Computed values

rhombohedral CaGa2 [R-3m] by PET-MAD-S 1.6 (machine-learned potential) -> formation energy from the elements -0.43 eV per atom [observed: CaGa2 (P63/mmc): formation enthalpy -116 kJ/mol (give or take 0.05, at 298 K, by liquid-gallium solution calorimetry)]
rhombohedral Hf2CSi [R-3m] by SevenNet-0 (machine-learned potential) -> average volume per atom 15.8 Å³ per atom
tetragonal TiTaRu2 [P4/mmm] by DFT-LDA -> DOS within ~0.2 eV of EF 0.783 states/eV per atom, average Fermi velocity 3.458 10⁵ m/s
trigonal Sn2HfS6 [P-3m1], -3% biaxial strain parallel to (0001), zero out-of-plane strain by HSE06@PBE -> calculated minimum direct band gap 2.389 eV